First-principles data

crystal	space group	case	theory	remark	result	observed
Sc4AgZn5	No. 123	-	r2SCAN meta-GGA	-	a-axis lattice constant 3.304 Å; lattice parameter c 16.33 Å; density 5.727 g/cc; mean nearest-neighbor separation 2.829 Å; closest atom–atom distance 2.740 Å	-
cubic CaSiO3 perovskite	No. 221	Rh(Ca), 1 in every 8 substituted	DFT (PBEsol)	-	a-axis lattice constant 3.570 Å; average distance from the dopant site to its 12 nearest neighbors 2.536 Å; lattice volume change on a per-atom basis -0.034 %	-
Sc2AsTe	No. 166	Br(Te), 1 in every 7 substituted	r2SCAN meta-GGA	-	a-axis lattice constant 3.974 Å; lattice parameter c 20.06 Å; average distance from the dopant site to its 6 nearest neighbors 3.056 Å; lattice volume change on a per-atom basis -0.326 %	-
BaNb4O6	No. 123	Sn(Nb) (5-fold site), 1 in every 16 substituted	r2SCAN meta-GGA	-	a-axis lattice constant 4.207 Å; lattice parameter c 8.198 Å; average distance from the dopant site to its 5 nearest neighbors 2.152 Å; lattice volume change on a per-atom basis 0.518 %	-
PdCuZnAl	No. 99	Li(Zn), 1 in every 8 substituted	r2SCAN meta-GGA	-	a-axis lattice constant 2.997 Å; lattice parameter c 5.949 Å; average distance from the dopant site to its 14 nearest neighbors 2.764 Å; lattice volume change on a per-atom basis -0.232 %	-
WPd4	No. 166	Ag(Pd) (next to 12 Pd), 1 in every 28 substituted	r2SCAN meta-GGA	-	a-axis lattice constant 2.778 Å; lattice parameter c 33.91 Å; average distance from the dopant site to its 12 nearest neighbors 2.803 Å; lattice volume change on a per-atom basis 0.364 %	-
Y5AgIn4	No. 123	-	r2SCAN meta-GGA	-	a-axis lattice constant 3.600 Å; lattice parameter c 20.04 Å	-
Zr3As2	-	(001) film, film thickness ~10 Å	DFT (PBEsol)	-	a-axis lattice constant 3.718 Å; lattice constant b 10.48 Å; mean nearest-neighbor separation 2.693 Å; vertical distance between the top and bottom atoms 8.833 Å	-
MgCd3Te4	No. 215	Au(Cd), 1 in every 12 substituted	r2SCAN meta-GGA	-	a-axis lattice constant 6.511 Å; average distance from the dopant site to its 4 nearest neighbors 2.742 Å; lattice volume change on a per-atom basis -1.030 %	-
AuSn2Sb	No. 166	-	r2SCAN meta-GGA	-	a-axis lattice constant 4.219 Å; lattice parameter c 20.06 Å; density 8.960 g/cc; mean nearest-neighbor separation 2.908 Å; closest atom–atom distance 2.859 Å	-
Si2SSe3	No. 8	-	HSE06+D3	-	a-axis lattice constant 11.87 Å; lattice constant b 5.769 Å; lattice parameter c 5.811 Å	-
rock-salt InN	No. 225	Bi(In), 1 in every 16 substituted	r2SCAN meta-GGA	-	a-axis lattice constant 4.697 Å; average distance from the dopant site to its 6 nearest neighbors 2.444 Å; lattice volume change on a per-atom basis 2.243 %	-
YIr4Ge6	No. 121	-	r2SCAN meta-GGA	-	a-axis lattice constant 6.605 Å; lattice parameter c 8.957 Å	-
SnGe5	No. 156	-	r2SCAN meta-GGA	-	a-axis lattice constant 4.109 Å; lattice parameter c 20.38 Å	-
olivine-type CoPO4	-	Ni(Co), with 25% nickel	HSE06 hybrid DFT	not the ground state	a-axis lattice constant 9.566 Å; lattice constant b 5.798 Å; lattice parameter c 4.773 Å; average distance from the dopant site to its 6 nearest neighbors 2.002 Å; lattice volume change on a per-atom basis -2.832 %	-
BaSi7P10	No. 1	-	r2SCAN meta-GGA	-	a-axis lattice constant 6.212 Å; lattice constant b 8.148 Å; lattice parameter c 8.196 Å	a = 6.154, b = 8.042, c = 8.14 Å (single crystal, single-crystal X-ray diffraction, on the paper's own axes)